Compound & Space group & System & Theory & Remark & Result & experiment \\
\hline
V2WTi & Fm-3m & at a pressure of 3 GPa & r2SCAN & - & lattice constant a 6.139 Å; density 9.579 g/cm³; mean distance to the nearest neighbour 2.658 Å; mean distance from the Ti site to its 8 nearest neighbours 2.658 Å & - \\
GaIn4P2As3 & Imm2 & biaxial ε∥ = +1%, (001) plane & r2SCAN & - & lattice constant a 4.231 Å; lattice constant b 4.241 Å; lattice constant c 29.46 Å; density 5.126 g/cm³; mean distance to the nearest neighbour 2.558 Å; shortest distance from Ga to its first shell of neighbours 2.454 Å & - \\
Rb2Li2SnO4 & C2/m & - & r2SCAN & - & lattice constant a 12.10 Å; lattice constant b 3.321 Å; lattice constant c 6.436 Å; density 4.991 g/cm³; mean distance to the nearest neighbour 2.157 Å; β of the conventional cell 109.0 ° & - \\
LiNi2IO6 & R3 & - & HSE06 & - & lattice constant a 5.100 Å; lattice constant c 14.03 Å; density 5.473 g/cm³; mean distance to the nearest neighbour 1.919 Å & - \\
YScIn2N4 & P4mm & biaxial ε∥ = +1%, (001) plane & HSE06 & - & lattice constant a 3.359 Å; lattice constant c 9.154 Å; density 6.745 g/cm³; mean distance to the nearest neighbour 2.240 Å; shortest distance from Y to its first shell of neighbours 2.323 Å; longest distance from Y to its first shell of neighbours 2.377 Å & - \\
RhPdCuAl & F-43m & at a pressure of 3 GPa & r2SCAN & - & lattice constant a 5.927 Å; density 9.567 g/cm³; mean distance to the nearest neighbour 2.566 Å; shortest distance from Cu to its first shell of neighbours 2.566 Å; longest distance from Cu to its first shell of neighbours 2.566 Å; change in volume -1.471 % & - \\
PNO & I212121 & uniaxially strained by +0.8% along [100] & r2SCAN & - & lattice constant a 4.481 Å; lattice constant b 4.786 Å; lattice constant c 7.002 Å; density 2.697 g/cm³; mean distance to the nearest neighbour 1.574 Å; shortest distance from P to its first shell of neighbours 1.563 Å & - \\
BaMnFeP2 & I-4m2 & - & r2SCAN & doubtful: the cells may be in different spin or electronic states, so their differences needn't come from the stated change & lattice constant a 3.969 Å; lattice constant c 12.80 Å; density 5.108 g/cm³; mean distance to the nearest neighbour 2.569 Å; mean distance from Fe to its 4 nearest neighbours 2.361 Å & - \\
BaCaSn & P-1 & - & r2SCAN & - & lattice constant a 4.103 Å; lattice constant c 7.794 Å; density 4.084 g/cm³; mean distance to the nearest neighbour 3.320 Å; mean distance from Sn to its 11 nearest neighbours 3.542 Å & - \\
Mg2HgZnS4 & P3m1 & - & r2SCAN & - & lattice constant a 3.995 Å; lattice constant c 13.12 Å; density 4.055 g/cm³; mean distance to the nearest neighbour 2.424 Å & - \\
CsPbTlCl6 & P312 & +1% biaxial strain in the (11-20) plane & r2SCAN & - & lattice constant a 7.287 Å; lattice constant c 7.603 Å; density 3.638 g/cm³; mean distance to the nearest neighbour 2.748 Å; shortest distance from Pb to its first shell of neighbours 2.893 Å; longest distance from Pb to its first shell of neighbours 2.914 Å & - \\
CuZnGaSe3 & Cm & - & r2SCAN & - & lattice constant a 13.15 Å; lattice constant b 3.973 Å; lattice constant c 5.628 Å; density 5.442 g/cm³; mean distance to the nearest neighbour 2.403 Å; β of the conventional cell 115.3 ° & - \\
Hf3ZrCN3 & Pm-3m & - & r2SCAN & - & lattice constant a 4.569 Å; density 11.85 g/cm³; mean distance to the nearest neighbour 2.285 Å; shortest distance from Hf to its first shell of neighbours 2.285 Å; longest distance from Hf to its first shell of neighbours 2.285 Å & - \\
V2O5 & P-1 & at a pressure of 3 GPa & r2SCAN & doubtful: two programs disagree under PBEsol & lattice constant a 4.123 Å & - \\
HfTiZnGa & I-4m2 & - & r2SCAN & - & lattice constant a 4.144 Å; lattice constant c 7.732 Å; density 9.040 g/cm³; mean distance to the nearest neighbour 2.834 Å & - \\
SrCaAu2Ga2 & P-3m1 & uniaxially strained by +1.5% along [1-100] & r2SCAN & - & lattice constant a 4.620 Å; lattice constant c 7.636 Å; density 7.856 g/cm³; mean distance to the nearest neighbour 2.849 Å; shortest distance from Au to its first shell of neighbours 2.642 Å; longest distance from Au to its first shell of neighbours 2.678 Å & - \\
Sc3In3HfSe8 & R-3m & - & r2SCAN & - & lattice constant a 7.760 Å; lattice constant c 23.06 Å; density 5.341 g/cm³; mean distance to the nearest neighbour 2.800 Å & - \\
LiCu2BiS4 & I-42m & biaxial ε∥ = +0.75%, (001) plane & r2SCAN & - & lattice constant a 5.545 Å; lattice constant c 10.93 Å; density 4.655 g/cm³; mean distance to the nearest neighbour 2.341 Å; shortest distance from Li to its first shell of neighbours 2.429 Å; longest distance from Li to its first shell of neighbours 2.429 Å & - \\
Na2CuAg3Cl6 & C2 & -2.4% biaxial strain in the (100) plane & PBEsol & doubtful & lattice constant a 13.09 Å; shortest distance from Na to its first shell of neighbours 2.644 Å; strain normal to the (100) plane 3.831 % & - \\
tetragonal scheelite BiVO4 & I41/a & - & r2SCAN & - & lattice constant a 5.121 Å; lattice constant c 11.62 Å; density 7.059 g/cm³; mean distance to the nearest neighbour 1.841 Å; shortest distance from Bi to its first shell of neighbours 2.430 Å; longest distance from Bi to its first shell of neighbours 2.474 Å & a = 5.147, c = 11.722 Å (tetragonal scheelite type); BiVO4 (pucherite, Pbcn): density = 6.57 g/cm³ (calculated from X-ray cell) \\
zircon-type LuVO4 & I41/amd & uniaxially strained by +2.4% along [001] & r2SCAN & - & lattice constant a 6.968 Å; lattice constant c 6.364 Å; density 6.231 g/cm³; mean distance to the nearest neighbour 1.797 Å; shortest distance from O to its first shell of neighbours 1.710 Å; longest distance from O to its first shell of neighbours 1.710 Å & LuVO4 (zircon-type, I41/amd): density = 6.266 g/cm³ (single crystal, 296 K, X-ray density, single-crystal X-ray diffraction); unstrained LuVO4 (I41/amd): a = 7.024, c = 6.229 Å (single crystal, 296 K, single-crystal XRD) \\
MgZn4S4Se & R3m & - & r2SCAN & - & lattice constant a 3.885 Å; lattice constant c 47.74 Å; density 3.936 g/cm³; mean distance to the nearest neighbour 2.357 Å & - \\
Zr2As & I4/mmm & - & r2SCAN & - & lattice constant a 3.943 Å; lattice constant c 15.22 Å; density 7.223 g/cm³; mean distance to the nearest neighbour 2.784 Å; shortest distance from Zr to its first shell of neighbours 2.782 Å; longest distance from Zr to its first shell of neighbours 2.881 Å & - \\
MgCdSi2P4 & I-4 & - & HSE06 & - & lattice constant a 5.699 Å; lattice constant c 10.35 Å; density 3.129 g/cm³; mean distance to the nearest neighbour 2.328 Å; shortest distance from P to its first shell of neighbours 2.252 Å; longest distance from P to its first shell of neighbours 2.574 Å & - \\
Sr3Al2As3P & C2 & uniaxially strained by +1.2% along [100] & HSE06 & - & lattice constant a 13.66 Å; lattice constant b 10.38 Å; lattice constant c 6.750 Å; density 3.974 g/cm³; mean distance to the nearest neighbour 2.647 Å; shortest distance from As to its first shell of neighbours 2.467 Å & - \\
Rb2ScAgCl6 & Fm-3m & - & HSE06 & - & lattice constant a 10.44 Å; density 3.129 g/cm³; mean distance to the nearest neighbour 2.753 Å & - \\
SrCuTeF & P4/nmm & - & r2SCAN & - & lattice constant a 4.240 Å; lattice constant c 9.204 Å; density 5.976 g/cm³; mean distance to the nearest neighbour 2.583 Å; shortest distance from Cu to its first shell of neighbours 2.657 Å; longest distance from Cu to its first shell of neighbours 2.998 Å & a = 4.247, c = 9.2 Å (diffraction cell quoted from ICSD entry 183708) \\
BaSrPtGa & R3m & at a pressure of 2 GPa & PBEsol & - & lattice constant a 4.394 Å; lattice constant c 22.67 Å; density 6.435 g/cm³; mean distance to the nearest neighbour 2.877 Å; mean distance from the Pt site to its 3 nearest neighbours 2.537 Å & - \\
MgRh2NiC & P4/mmm & biaxial ε∥ = -0.8%, (110) plane & r2SCAN & - & lattice constant a 4.042 Å; lattice constant c 3.733 Å; density 8.191 g/cm³; mean distance to the nearest neighbour 2.105 Å; shortest distance from Mg to its first shell of neighbours 2.751 Å; longest distance from Mg to its first shell of neighbours 2.879 Å & - \\
BeZn2SeTe2 & P3m1 & - & HSE06 & - & lattice constant a 7.139 Å; lattice constant b 4.122 Å; lattice constant c 10.10 Å; density 5.295 g/cm³; mean distance to the nearest neighbour 2.439 Å; mean distance from Te to its 4 nearest neighbours 2.572 Å & - \\
Bi4O7 & P-1 & - & r2SCAN & - & lattice constant a 6.766 Å; lattice constant b 7.005 Å; lattice constant c 7.817 Å; density 9.158 g/cm³; mean distance to the nearest neighbour 2.131 Å; shortest distance from O to its first shell of neighbours 2.061 Å & a = 6.725, b = 6.995, c = 7.796 Å (295 K, synchrotron and neutron powder diffraction, on the paper's own axes) \\
Sc2NbZn & P4/mmm & - & r2SCAN & - & lattice constant a 3.124 Å; lattice constant c 8.000 Å; density 5.278 g/cm³; mean distance to the nearest neighbour 2.936 Å & - \\